AgC4NH3I (P-1): calculated and measured properties

Band gap
- calculated, r2SCAN+rVV10: 1.77 eV
- calculated, HSE06: 2.58 eV
- experiment: 2.92 eV (optical gap, powder, diffuse reflectance)